WMoS₂Te₂ (P3m1), at p = 6 GPa / rev-vdW-DF2 / lattice constant a: 3.284 Å / lattice constant c: 12.55 Å / density: 8.483 g/cm³ / mean distance to the nearest neighbour: 2.508 Å / shortest distance from W to its first shell of neighbours: 2.415 Å / longest distance from W to its first shell of neighbours: 2.704 Å
Au₄SnSb (R3), at p = 6 GPa / DFT (r2SCAN) / lattice constant a: 5.477 Å / lattice constant c: 13.66 Å / density: 14.44 g/cm³ / mean distance to the nearest neighbour: 2.822 Å / shortest distance from Sb to its first shell of neighbours: 2.834 Å / longest distance from Sb to its first shell of neighbours: 3.600 Å
orthorhombic GeSe, -2% biaxial strain parallel to (100) / rev-vdW-DF2 / lattice constant a: 11.14 Å / lattice constant b: 3.820 Å / lattice constant c: 4.284 Å / density: 5.523 g/cm³ / mean distance to the nearest neighbour: 2.590 Å / shortest distance from Ge to its first shell of neighbours: 2.590 Å; vs lab value: GeSe (Pnma): a = 10.82, b = 3.85, c = 4.4 Å (diffraction, on the paper's own axes); unstrained GeSe (Pnma): density = 5.6 g/cm³
NaVAs₂O₇ (C2) / PBE+U / lattice constant a: 6.967 Å / lattice constant b: 8.673 Å / lattice constant c: 4.804 Å / β of the conventional cell: 101.6 °
In2Ga2SSe3, sheet / DFT-PBEsol / lattice constant a: 3.800 Å / lattice constant b: 6.628 Å / mean distance to the nearest neighbour: 2.458 Å / height between the outermost atoms: 5.170 Å / shortest distance from In to its first shell of neighbours: 2.554 Å / longest distance from In to its first shell of neighbours: 2.646 Å
Pb₂HfSnO₆ (Pmm2), ε_[100] = +0.8%, uniaxial / DFT-PBEsol / lattice constant a: 4.130 Å / lattice constant b: 8.136 Å / lattice constant c: 4.144 Å / density: 9.632 g/cm³ / mean distance to the nearest neighbour: 2.132 Å / shortest distance from Sn to its first shell of neighbours: 2.015 Å
Ti₃AlC₂ MAX phase / DFT (r2SCAN) / lattice constant a: 3.072 Å / lattice constant c: 18.63 Å / density: 4.244 g/cm³ / mean distance to the nearest neighbour: 2.232 Å; vs lab value: a = 3.072 Å (hexagonal MAX phase (312), synchrotron powder XRD), density = 4.21 g/cm³
BaPbSn₂O₆ (P4/mmm), at p = 15 GPa / DFT-PBEsol / lattice constant a: 3.999 Å / lattice constant c: 7.991 Å / density: 8.808 g/cm³ / mean distance to the nearest neighbour: 2.159 Å / shortest distance from Pb to its first shell of neighbours: 2.810 Å / longest distance from Pb to its first shell of neighbours: 2.828 Å
AgZn₃B (P6/mmm), at p = 6 GPa / DFT-PBE / lattice constant a: 5.181 Å / lattice constant c: 5.721 Å / density: 7.862 g/cm³ / mean distance to the nearest neighbour: 2.314 Å / mean distance from the Ag site to its first shell of neighbours: 2.955 Å
NaGdSSe (R3m), +1.5% biaxial strain parallel to (0001) / DFT-PBEsol / lattice constant a: 4.115 Å / lattice constant c: 19.95 Å / density: 4.960 g/cm³ / mean distance to the nearest neighbour: 2.846 Å / shortest distance from Na to its first shell of neighbours: 2.969 Å / longest distance from Na to its first shell of neighbours: 2.995 Å
NiAsSe (P2₁3), at p = 8 GPa / DFT-PBE / lattice constant a: 5.748 Å / density: 7.434 g/cm³ / mean distance to the nearest neighbour: 2.380 Å / shortest distance from As to its first shell of neighbours: 2.370 Å / longest distance from As to its first shell of neighbours: 2.473 Å / change in volume: -6.488 %; vs lab value: NiAsSe (P213) at ambient pressure: a = 5.847 Å (diffraction); NiAsSe (jolliffeite, Pa-3) at ambient pressure: density = 7.1 g/cm³ (calculated from X-ray cell)
InGaAl₂O₆ (R3), ε_[0001] = -2%, uniaxial / DFT (r2SCAN) / lattice constant a: 5.042 Å / lattice constant c: 13.14 Å / density: 5.759 g/cm³ / mean distance to the nearest neighbour: 1.913 Å / shortest distance from O to its first shell of neighbours: 1.880 Å / longest distance from O to its first shell of neighbours: 2.264 Å